Computed values

| crystal | space group | system | method | result | lab value |
|---|---|---|---|---|---|
| Ta3Pt | Pm-3n | - | GGA-PBEsol | mean density of states in a window of roughly ±0.2 eV centred on EF 1.179 states/eV per atom; shear modulus (VRH average) 101.4 GPa; aggregate Young's modulus Y (VRH) 266.9 GPa; single-crystal elastic constant C11 458.5 GPa; single-crystal elastic constant C12 134.4 GPa; single-crystal elastic constant C44 73.36 GPa | - |
| Co2B | I4/mcm | +1.6% biaxial strain in the (001) plane, other dimensions held | HSE | mean density of states in a window of roughly ±0.2 eV centred on EF 0.254 states/eV per atom; degree of spin polarisation around EF -12.57 %; largest single-site spin moment (m_max) 1.728 μ_B; E(ε) − E(0) 7.578 meV atom⁻¹; average of the two in-plane principal stresses (tension taken as positive) 8.096 GPa | unstrained Co2B (tetragonal CuAl2-type, I4/mcm): ordered moment = 0.8 μB (for Co) |
| Cu2STe | P-4m2 | +0.8% biaxial strain in the (100) plane | r²SCAN | mean density of states in a window of roughly ±0.2 eV centred on EF 0.612 states/eV per atom; mean Fermi speed 4.751 10⁵ m/s; direction-averaged ωp 4.711 eV; directionally averaged resistivity–mean free path product 13.45 10⁻¹⁶ Ω m²; E(ε) − E(0) 0.942 meV atom⁻¹; average of the two in-plane principal stresses (tension taken as positive) 0.780 GPa | - |
| TaNbGe | Fmmm | +1% uniaxial strain along [001] | GGA-PBEsol | mean density of states in a window of roughly ±0.2 eV centred on EF 0.658 states/eV per atom; E(ε) − E(0) 1.395 meV atom⁻¹; uniaxial tensile stress (negative in compression) 2.570 GPa | - |
| orthorhombic IrNiSi2 | Pmn21 | - | GGA-PBEsol | mean density of states in a window of roughly ±0.2 eV centred on EF 0.171 states/eV per atom; shear modulus (VRH average) 108.0 GPa; aggregate Young's modulus Y (VRH) 276.2 GPa; Poisson's ratio (Voigt–Reuss–Hill average) 0.279; longitudinal sound speed in the polycrystalline material 6.021 km s⁻¹; transverse wave speed cT in a polycrystalline solid 3.334 km s⁻¹ | - |
| rhombohedral NaMoCl6 | R-3 | +1% axial strain in the [0001] direction | SCAN | mean density of states in a window of roughly ±0.2 eV centred on EF 0.587 states/eV per atom; degree of spin polarisation around EF 100 %; largest single-site spin moment (m_max) 0.955 μ_B | - |
| tetragonal LaCuAl6 | P4/mmm | - | r²SCAN | mean density of states in a window of roughly ±0.2 eV centred on EF 0.267 states/eV per atom | - |
| hexagonal Sc4B2SbTe | P-6m2 | using the Sc4C2SbTe cell parameters | r²SCAN | mean density of states in a window of roughly ±0.2 eV centred on EF 0.704 states/eV per atom | - |